{"formula": "V₁₂AlSn₃", "sg": "Pmmm", "case": "under 10 GPa pressure", "xc": "PBE", "remark": "doubtful", "density of states N(E) averaged over approximately EF ± 0.4 eV [states/eV per atom]": 1.228}
{"formula": "Mo₃SnS₈", "sg": "P-6m2", "case": "+1% equibiaxial strain in (0001)", "xc": "r²SCAN+D3(BJ)", "calculated minimum direct band gap [eV]": 1.342}
{"formula": "Co3Al5", "sg": "Pm", "case": "+1% biaxial strain in the (001) plane", "xc": "PET-OMat-S (machine-learned potential)", "mean atomic volume [Å^3/atom]": 13.1}
{"formula": "rhombohedral KNbO₃", "xc": "PBEsol", "remark": "doubtful", "mean NN distance [Å]": 2.055}
{"formula": "ScInTiSiO₇", "sg": "P1", "xc": "HSE06", "calculated minimum direct band gap [eV]": 5.209}
{"formula": "YNbO₄", "sg": "P2/c", "xc": "r2SCAN", "remark": "doubtful: it includes the strain energy of another functional's geometry", "formation energy from the elements [eV atom⁻¹]": -3.52}
{"formula": "RuIr₃O₈", "sg": "R-3", "xc": "r2SCAN", "mean atomic volume [Å^3/atom]": 9.7}
{"formula": "Mg4SSeTe2", "sg": "Amm2", "xc": "r²SCAN+rVV10", "electron effective mass [m_0]": 0.25}
{"formula": "CuRuPCl", "sg": "Pmm2", "xc": "PBE", "remark": "doubtful: it includes the strain energy of another functional's geometry", "formation energy from the elements [eV atom⁻¹]": 0.07}
{"formula": "ScInN₂", "sg": "P4/mmm", "xc": "PBEsol", "remark": "doubtful", "static relative permittivity": 61.0}
{"formula": "Na₄SiGeO₆", "sg": "Cm", "xc": "PBEsol+D3(BJ)-ATM", "mean atomic volume [Å^3/atom]": 13.0}
{"formula": "La₂Ni₈InGa", "sg": "P-6m2", "xc": "MACE-MPA-0 (machine-learned potential)", "formation energy from the elements [eV atom⁻¹]": -0.33}
{"formula": "zinc-blende BP", "sg": "F-43m", "case": "[111] axis strained uniaxially by -3%", "xc": "r2SCAN", "calculated minimum direct band gap [eV]": 3.247, "experiment": "BP (F-43m): smallest direct gap = 4.25 eV (film, photo- and electroreflectance)"}
{"formula": "Mg₆S₄SeTe", "sg": "P3m1", "xc": "PBE0+D3(BJ)", "calculated minimum direct band gap [eV]": 2.770}
{"formula": "L12 FeNi3", "sg": "Pm-3m", "xc": "PBE", "bulk elastic modulus [GPa]": 194}
{"formula": "CaO", "case": "+3% equibiaxial strain in (001)", "xc": "r²SCAN+D3(BJ)-ATM", "remark": "without LO-TO splitting", "maximum zone-center phonon frequency (no LO-TO splitting) [cm-1]": 331, "experiment": "unstrained CaO (Fm-3m): highest zone-centre phonon = 311 cm⁻¹"}
{"formula": "alpha-Al2O3", "sg": "R-3c", "xc": "HSE06", "calculated energy band gap [eV]": 7.68, "experiment": "band gap = 9.1 eV (corundum, 300 K, normal-incidence specular reflectance)"}
{"formula": "Zr₃Mo₃GaSn", "sg": "R3", "case": "+2.25% [1-100] uniaxial strain, lateral dimensions fixed", "xc": "PBEsol", "mean NN distance [Å]": 2.658, "minimum first-shell coordination distance d_min of Sn [Å]": 2.877, "maximum first-shell bond length around tin [Å]": 3.034}
{"formula": "high cristobalite (SiO₂)", "case": "under 1.5 GPa pressure", "xc": "PBE", "remark": "doubtful", "harmonic mean of the directional hole effective masses [m_0]": 1.587}
{"formula": "Nowotny–Juza LiZnN", "case": "+0.8% equibiaxial strain in (110)", "xc": "PBE+D3", "mean atomic volume [Å^3/atom]": 9.8, "experiment": "unstrained LiZnN (F-43m): volume = 9.67 Å³/atom (diffraction)"}
{"formula": "Hf₃ZrO₈", "sg": "P-4m2", "case": "ε_biax = +3% in the (110) plane, all other strains zero", "xc": "PBE", "mean NN distance [Å]": 2.071, "minimum first-shell coordination distance d_min of Zr [Å]": 2.078, "maximum first-shell bond length around zirconium [Å]": 2.078}
{"formula": "Sb₂S₃", "sg": "R-3m", "case": "-2.4% equibiaxial strain in (0001)", "xc": "PET-OMat-S+D3(BJ) (machine-learned potential)", "elastic strain energy [meV atom⁻¹]": 7.440, "avg. in-plane stress (+ = tension) [GPa]": -2.046}
{"formula": "YFeO₃", "sg": "R-3c", "xc": "LAK", "total magnetic moment per atom [μ_B/atom]": 0.98}
{"formula": "TaWTe₄", "case": "sheet, in-plane strain: -2%, biaxial", "xc": "revPBE", "work function [eV]": 4.54}